DFT results

compound & space group & system & method & remark & result & lab value \\
\hline
GeSi4 & Imma & - & r2SCAN & - & volume 21 Å³/atom & - \\
HfTa$_{2}$Si$_{3}$C$_{6}$ & P3m1 & - & r2SCAN+D3(BJ) & - & volume 12 Å³/atom & - \\
HgCdC$_{4}$N$_{4}$S$_{4}$ & I$\bar{4}$ & - & r2SCAN & - & energy of formation 0.1 eV/atom & - \\
K$_{2}$RbOCl & P4/mbm & - & SevenNet-l3i5 (machine-learned potential) & without LO-TO splitting & top optical phonon 288 cm-1 & - \\
ZnCd$_{2}$BeS$_{4}$ & R3m & +2.4% uniaxial strain along [11-20], other dimensions held & r2SCAN & - & mean distance to the nearest neighbour 2.332 Å; shortest distance from Be to its first shell of neighbours 2.069 Å; longest distance from Be to its first shell of neighbours 2.370 Å & - \\
Ni3Sn & P63/mmc & +2.4% uniaxial strain along [1-100], other dimensions held & r2SCAN+SOC & - & density of states within about 0.2 eV of the Fermi level 0.603 states/eV per atom; energy relative to the unstrained cell 6.208 meV/atom; uniaxial stress, positive in tension 6.395 GPa & - \\
NaCl-type ZnSe & - & +3% biaxial strain in the (001) plane & LDA & - & density of states within about 0.2 eV of the Fermi level 0.356 states/eV per atom; mean Fermi velocity 4.947 10⁵ m/s; energy relative to the unstrained cell 14.73 meV/atom; mean in-plane stress, positive in tension 4.120 GPa & - \\
LaLi$_{2}$O$_{6}$I & R$\bar{3}$ & at 8 GPa & PBEsol & - & lowest optical phonon at the zone centre (negative if imaginary) 117.7 cm⁻¹; mean electronic relative permittivity 3.821; long-wavelength refractive index (mean over directions) 1.955; birefringence (extraordinary less ordinary index) 0.071 & - \\
H$_{4}$FeO$_{2}$Br$_{2}$ & C2/m & - & PBEsol & - & lowest optical phonon at the zone centre (negative if imaginary) 36.14 cm⁻¹ & - \\
CdAu$_{2}$I$_{4}$ & P$\bar{4}$2m & on the lattice of Ag2CdI4 & HSE06 & - & mean distance to the nearest neighbour 2.829 Å; mean distance from the Au site to its 4 nearest neighbours 2.827 Å & - \\
Rh$_{3}$Cu & I4/mmm & on the lattice of IrRh3 & HISS & - & computed band gap 0.0 eV & - \\
SnMg$_{2}$Cs$_{4}$Si & Amm2 & - & LDA & doubtful: the gap is so narrow that the bands may be inverted & hole mass (harmonic mean over directions) 0.681 m_e & - \\
GaCoOsTi & F$\bar{4}$3m & on the lattice of TiFeCoGa & r2SCAN & - & density of states within about 0.2 eV of the Fermi level 0.166 states/eV per atom; mean Fermi velocity 1.949 10⁵ m/s; largest spin moment on one atom 0.000 μB & - \\
Ag$_{2}$PbSiSTe$_{3}$ & Cm & - & BEEF-vdW & - & energy of formation -0.2 eV/atom & - \\
RbCs$_{3}$H$_{4}$Se$_{4}$ & P1 & - & PBEsol & - & mean electronic relative permittivity 3.199; long-wavelength refractive index (mean over directions) 1.789 & - \\
Pb$_{2}$BaF$_{6}$ & Immm & - & PBEsol & - & lowest optical phonon at the zone centre (negative if imaginary) 45.21 cm⁻¹; mean electronic relative permittivity 3.048; long-wavelength refractive index (mean over directions) 1.746 & - \\
AlIn$_{3}$As$_{2}$Sb$_{2}$ & P3m1 & -2% uniaxial strain along [0001] & HSEsol & - & volume 29 Å³/atom & - \\
Ir7Cd & Fm-3m & - & SCAN & - & energy of formation 0.2 eV/atom & - \\
SiS$_{2}$ & P3$_{2}$21 & - & PET-OMAD-S (machine-learned potential) & without LO-TO splitting & top optical phonon 537 cm-1 & SiS2 (bulk chain structure of edge-sharing tetrahedra, Ibam): highest zone-centre phonon = 630 cm⁻¹ (Raman) \\
In$_{3}$Cd$_{2}$NaBa$_{6}$ & Immm & -1% biaxial strain in the (010) plane & PBEsol & - & lowest optical phonon at the zone centre (negative if imaginary) 22.69 cm⁻¹ & - \\
BSiAsN4 & R3 & - & r2SCAN & - & energy of formation -0.5 eV/atom & - \\
W2Ti2Ge3Si5 & P4mm & - & PBEsol & - & elastic constant C33 352.7 GPa; elastic constant C44 181.2 GPa; Poisson's ratio (Hill average) 0.190; longitudinal speed of sound in a polycrystal 6.658 km/s; transverse speed of sound in a polycrystal 4.120 km/s; elastic Debye temperature 558.9 K & - \\
Ta$_{2}$Si$_{3}$C$_{5}$ & P3m1 & - & HSE06 & - & energy of formation 0.0 eV/atom & - \\
SnGe$_{5}$C$_{2}$ & R3m & - & PET-MAD-S 1.6 (machine-learned potential) & - & elastic constant C44 30.61 GPa; Poisson's ratio (Hill average) 0.267; longitudinal speed of sound in a polycrystal 4.962 km/s; transverse speed of sound in a polycrystal 2.797 km/s; elastic Debye temperature 349.3 K & - \\
BeZnTe2 & Cm & - & r2SCAN & - & volume 25 Å³/atom & - \\
Mg$_{2}$As$_{2}$S$_{4}$BrCl & Cm & - & HSE06 & - & computed smallest direct gap 2.167 eV; hole mass (harmonic mean over directions) 1.929 m_e; shear modulus (Hill average) 18.30 GPa; Young's modulus (Hill average) 43.26 GPa; Poisson's ratio (Hill average) 0.182; longitudinal speed of sound in a polycrystal 3.814 km/s & - \\
V$_{2}$MgO$_{6}$ & C2/m & -1.6% biaxial strain in the (001) plane & DD-r2SCANH & doubtful: this method may have relaxed the cell to another structure than the given one & computed band gap 5.3 eV & - \\
FeAuF6 & R-3 & - & LDA+U & - & computed band gap 0.3 eV & - \\
CdZnHf$_{2}$ & P4/mmm & - & PBEsol & - & mean Fermi velocity 3.804 10⁵ m/s; shear modulus (Hill average) 42.02 GPa; Young's modulus (Hill average) 112.1 GPa; elastic constant C11 136.8 GPa; elastic constant C12 103.2 GPa; elastic constant C13 96.70 GPa & - \\
InAuRb$_{2}$Br$_{4}$ & P2/m & - & PBEsol & - & mean electron mass 1.21 m_e & - \\
Ag$_{3}$Ni$_{2}$Rh & P4/mmm & on the lattice of RhNi2Zn3 & PBEsol+DMFT & - & computed band gap 0.0 eV & - \\
VRh & Pm-3m & - & LDA & without LO-TO splitting & top optical phonon 146 cm-1 & - \\